DFT results

Task: estimate the PBE+D3 result for Mg2Cu (Fddd, orthorhombic).
Answer: atomic volume 17 Å³/atom
As measured, Mg2Cu (Fddd) has a volume of 18.22 Å³/atom (diffraction).

Q: What does AM05 give for HoIr (Pm-3m, cubic)?
A: The atomic volume is 19 Å³/atom.
Experimentally, HoIr (Pm-3m) has a volume of 19.36 Å³/atom (diffraction).